Simulation summary

Within hybrid DFT (HSE06), Ga_C in monoclinic SiCO4 [P21, #4] (1/4 substitution) is found to have a calculated largest energy gap near the Fermi level of 6.269 eV, a calculated gap between the highest occupied and lowest unoccupied levels of 0.604 eV, a total spin magnetic moment of the cell of 1 μ_B and a largest atomic spin magnetic moment of 0.475 μ_B.

The (100) facet of monoclinic scandium indium nitride Sc3In2N5 [C2/m, #12] (d_slab = 13.8 Å) was studied in DFT (PBEsol), where its avg. NN distance rNN equals 2.178 Å, its vertical distance between the film's topmost and bottommost nuclei equals 12.66 Å and its separation of the closest pair of atoms equals 1.998 Å.

Within DFT (PBE), hexagonal tantalum monocarbide [P63/mmc, #194] is found to have an enthalpy of formation of -0.48 eV atom⁻¹. Experimentally, TaC (Fm-3m) has a formation enthalpy of -34.3 kcal/mol (298 K).

Within DFT (PBEsol), the (010) facet of monoclinic yttrium niobate (d_slab = 10.9 Å) is found to have a calculated minimum direct band gap of 3.440 eV. In experiments on bulk YNbO4 (monoclinic fergusonite, C2/c), the band gap is 4.56 eV (powder, 300 K, diffuse reflectance).

Neutral V_Se in a sheet of Ge2SSe (32-atom simulation cell, with respect to the elemental phases) was studied in DFT (LDA) (remark: doubtful), where its E_form equals 2.05 eV.

Within PET-OMat-S+D3(BJ) (machine-learned potential), rhombohedral indium gallium aluminum antimonide InGa2Al2Sb5 [R3m, #160] is found to have a B0 of 50 GPa.

YRe2SiC [Cmcm] was studied in DFT (PBEsol), where its electronic density of states near the Fermi level (within about 0.4 eV) equals 0.484 states/eV per atom.

The (001) facet of cubic rhenium ditelluride [Pa-3, #205] (d_slab = 13.1 Å) was studied in DFT (PBE), where its avg. NN distance rNN equals 2.650 Å, its vertical distance between the film's topmost and bottommost nuclei equals 11.44 Å and its separation of the closest pair of atoms equals 2.621 Å.

Within SevenNet-0 (machine-learned potential), orthorhombic lanthanum yttrium scandium oxide LaYSc2O6 [Pmn21, #31] is found to have an arithmetic mean of the Voigt and Reuss shear moduli of 71.08 GPa, an E_VRH of 184.5 GPa, a maximum zone-centre phonon frequency ω_max of the modelled cell of 623.8 cm⁻¹, a ΔE_mix vs. Pnma LaScO3 and Pnma YScO3 of 5.63 meV per atom, a ν (Hill average) of 0.298 and a longitudinal wave velocity of the polycrystalline aggregate of 6.860 km s⁻¹.

Within PBE+U, V substituting for Ti (site 1 of 2) in HfZrTi2O8 [Cm] (1 in 6) is found to have a total spin magnetic moment of the cell of 1 μ_B and a largest atomic spin magnetic moment of 0.975 μ_B.

P_S (next to 1 Mg and 3 Zn) in rhombohedral magnesium cadmium zinc sulfide Mg2CdZnS4 [R3m, #160] (1/16 substitution) was studied in HSEsol (remark: doubtful), where its calculated largest energy gap near the Fermi level equals 1.604 eV, its total spin magnetic moment of the cell equals 1 μ_B and its largest atomic spin magnetic moment equals 0.311 μ_B.

Within PBE+D3(BJ), a nanosheet of monoclinic HfTiSe2Te2 [P2/m, #10] (2 ML) (remark: doubtful: the k-mesh, or the interpolation on it, may be too coarse) is found to have an electronic density of states near the Fermi level (within about 0.2 eV) of 0.272 states/eV per atom.

Within DFT (r2SCAN), the (111) facet of Cu3Au-type La3In (d_slab = 5.9 Å) is found to have a surface energy γ of 0.77 J/m².

A nanosheet of monoclinic tungsten molybdenum telluride WMoTe4 [Cm, #8] (2 ML) was studied in revPBE, where its calculated minimum direct band gap equals 1.053 eV.

Within DFT (LDA), monoclinic intermetallic KYAl8 [C2/m, #12] is found to have a length of lattice vector a of 11.97 Å, a b lattice parameter of 4.286 Å, a c of 8.483 Å, a mass density of 2.822 g/cm³, an avg. NN distance rNN of 2.692 Å and a conventional unit cell angle β of 111.5 deg.

rhombohedral LaLuCO [R3m, #160] was studied in PBE+D3, where its calculated gap between the highest occupied and lowest unoccupied levels equals 0.000 eV.

monoclinic SnC2Si9 [Cm, #8] was studied in DFT (PBEsol), where its enthalpy of formation equals 0.35 eV atom⁻¹.

monoclinic Sn2S3Se [Cm, #8] was studied in PBE+D3 (remark: doubtful), where its orientationally averaged effective hole mass (harmonic average) equals 0.861 mₑ.

Within DFT (PBEsol), O_N (next to 3 In and 3 Sc) in trigonal indium scandium aluminum nitride InScAlN3 [P3m1, #156] (x_O = 16.7%) (remark: doubtful) is found to have a total spin magnetic moment of the cell of 0.273 μ_B and a largest atomic spin magnetic moment of 0.070 μ_B.

P_O (site 1 of 4) in monoclinic aluminium tantalate [C2/m, #12] (1/24 substitution) was studied in DFT (PBEsol), where its total spin magnetic moment of the cell equals 1 μ_B and its largest atomic spin magnetic moment equals 0.346 μ_B.

Neutral V_Si (site 2 of 2) in α-silicon nitride [P31c, #159] (28 atoms/cell) was studied in LAK (remark: doubtful: the cell, or its vacuum, may be too small for this result), where its total spin magnetic moment of the cell equals 2 μ_B and its largest atomic spin magnetic moment equals 0.336 μ_B.

Within DFT (LDA), W3S4Se2 [Cm] (remark: doubtful) is found to have an electron band mass of 0.51 mₑ.

Within DFT (LDA), cubic thorium [Fm-3m, #225] is found to have an average volume per atom of 30.0 Å^3/atom. When it is measured, the volume is 32.86 Å³/atom (diffraction).

The (100) facet of tetragonal intermetallic RuAl2 [I4/mmm, #139] (d_slab = 9.4 Å) was studied in RPBE (remark: doubtful: it includes the strain energy of another functional's geometry), where its surface energy γ equals 2.47 J/m².

Within DFT (PBEsol), orthorhombic hafnium zirconium titanium nitride Hf2Zr2TiN5 [Immm, #71] is found to have an enthalpy of formation of -1.90 eV atom⁻¹.

Within HSE06@PBE, neutral S_Te (site 1 of 2) in monoclinic Mo4SSe5Te2 [Pm, #6] (24 atoms/cell) is found to have a calculated largest energy gap near the Fermi level of 1.038 eV and a calculated gap between the highest occupied and lowest unoccupied levels of 1.038 eV.

Within DFT (LDA), tetragonal Pb2SSe [P4/mmm, #123] (remark: doubtful: the gap is so narrow that the bands may be crossed or inverted) is found to have a calculated minimum direct band gap of 0.132 eV. Measurements on PbS0.5Se0.5 (alloy, Fm-3m) find a band gap of 0.33 eV (300 K).

The (100) facet of tetragonal intermetallic Fe2CoNi [I-4m2, #119] (d_slab = 3.5 Å) was studied in DFT (PBEsol), where its surface energy γ equals 2.69 J/m².

The (001) facet of monoclinic Ge6Si [C2/m, #12] (9.2 Å thick hydrogen-passivated film) was studied in PBE0@PBE, where its conduction band minimum below the vacuum level equals 3.05 eV.

The (10-10) facet of trigonal manganese iron telluride MnFeTe2 [P-3m1, #164] (d_slab = 14.4 Å) was studied in DFT (LDA) (remark: doubtful: it includes the strain energy of another functional's geometry), where its surface energy γ equals 0.92 J/m².

Pb_Ga in tetragonal indium gallium aluminum nitride InGaAl2N4 [P-42m, #111] (1/4 substitution) was studied in DFT (PBEsol), where its total spin magnetic moment of the cell equals 0.925 μ_B and its largest atomic spin magnetic moment equals 0.121 μ_B.

tetragonal sodium lithium chloride NaLiCl2 [P4/mmm, #123] was studied in DFT (PBEsol), where its mass density equals 2.151 g/cm³, its avg. NN distance rNN equals 2.689 Å, its average bond length from Li to its 6 closest atoms equals 2.690 Å and its average bond length from Na to its 6 closest atoms equals 2.690 Å.